Computed values

At the LDA level, a substitutional Zn impurity at the Ag site (Zn_{Ag}) in Ag2V3S6Te [P-62m, No. 189] (1 out of 6) shows a D(E) averaged from about 0.4 eV below to about 0.4 eV above EF of 0.363 states/eV per atom.
According to GAM, a sheet of TiCo2Se3 [P21/m] (1 layer) has a near-EF spin polarization of -82.44 % and a largest single-site spin moment (m_max) of 1.767 Bohr magnetons.
According to optB88-vdW, HfTi3Zr8N4 [C2/m] (remark: doubtful: it includes the strain energy of another functional's geometry) has an enthalpy of formation of -1.1 eV atom⁻¹.
At the HSE level, a neutral missing S atom (V_{S}) (next to 4 Hg) in Hg3Zn3S2Se4 [P3m1, No. 156] (48-site supercell, all Δμ = 0 relative to the elemental phases) shows an E_f of 1.4 eV.
At the HSE level, Ga3AlAs3Sb [Cm, No. 8] shows a computed energy gap of 0.7 eV.
At the r²SCAN level, a neutral missing Ge atom (V_{Ge}) (site 3 of 10) in Ge5Si2 [R3m, No. 160] (Si-rich limit, 42-atom supercell) (remark: doubtful: a label or description may not fit the structure that was computed) shows an E_f of 2.8 eV.
According to HSE, a substitutional Sn impurity at the Si site (Sn_{Si}) (site 2 of 2) in Mg3Y2Si3N8 [Pm, No. 6] (1 out of 6) has a computed largest gap near EF of 2.367 eV and a computed HOMO-LUMO gap of 2.367 eV.
According to GGA-PBEsol, PdCoO2 delafossite has a D(E) averaged from about 0.4 eV below to about 0.4 eV above EF of 0.317 states/eV per atom.
According to PET-OMat-S (machine-learned potential), the (100) surface of CaCo2P2 [I4/mmm] (7.6 Å film) has a surface energy σ of 1.1 J m-2.
According to r²SCAN, the V-Cr compound V5Cr [Cmmm, No. 65] has a D(E) averaged from about 0.4 eV below to about 0.4 eV above EF of 1.309 states/eV per atom.
According to r²SCAN, a (110)-oriented surface of Ti-W-Mo-Al compound TiWMoAl [F-43m, No. 216] (t_film = 6.6 Å) has a mean nearest-neighbor separation of 2.661 Å, a slab thickness between the outermost nuclei of 4.593 Å and a shortest interatomic distance of 2.562 Å.
According to r²SCAN, L12 Fe3Ga [Pm-3m, No. 221] has a C44 of 129.8 GPa, a largest single-site spin moment (m_max) of 2.592 Bohr magnetons and a Poisson's ratio (Hill) of 0.340. When Fe3Ga (Fm-3m) is measured, the ordered moment is 2.5 μB (for Fe).
At the r²SCAN level, a (010)-oriented surface of scandium tungsten bismuth oxide Sc2WBiO8 [Cmmm, No. 65] (t_film = 6.9 Å) (remark: doubtful) shows a vacuum work function of 6.1 eV.
According to PET-OMat-S (machine-learned potential), YGeS (101) [P4/nmm, No. 129] (t_film = 13.7 Å) has a surface energy σ of 0.8 J m-2.
At the GGA-PBEsol level, Ba2Zn2GeSn [P-6m2, No. 187] shows a volume per atom of 29 Å^3/atom.
At the rSCAN level, Zn3SSeTe [Imm2, No. 44] shows a conduction-band effective mass of 0.14 m₀.
According to HSE, Pb substituting for Ti in LiNbO3-type ZnTiO3 [R3c] (1 in 8) has an energy of substitution of 7.8 eV.
At the GGA-PBEsol level, a (100)-oriented surface of W-Mo-Cr compound W2Mo8Cr [C2/m, No. 12] (t_film = 7.6 Å) shows a surface energy σ of 3.8 J m-2.
According to r²SCAN, Ga5Al3P5As3 [P1, No. 1] has a unit-cell parameter a of 3.912 Å, a lattice constant b of 6.781 Å and a unit-cell parameter c of 13.24 Å.
According to GGA-PBEsol, a neutral Co vacancy in CoAuAgSn2 [P3m1] (30-atom cell) (remark: doubtful) has a net spin magnetisation per cell of 0.000 Bohr magnetons.
At the r²SCAN level, the Ta-Nb-Au compound Ta3NbAu8 [Immm, No. 71] shows a S-wave velocity of the polycrystalline material of 1.946 km/s and a θD^el of 252.8 K.
According to HSE, Pb substituting for Al in Ta4AlC3 [P63/mmc] (12.5% Pb) has a D(E) averaged from about 0.4 eV below to about 0.4 eV above EF of 0.274 states/eV per atom.
According to HSE, a (10-10)-oriented surface of Ca-Pd-Bi compound Ca6PdBi2 [P-62m, No. 189] (t_film = 21.7 Å) has a D(E) averaged from about 0.2 eV below to about 0.2 eV above EF of 0.454 states/eV per atom.
At the HSE level, CdHgZn6TeSe7 [Cm, No. 8] shows a computed energy gap of 1.5 eV.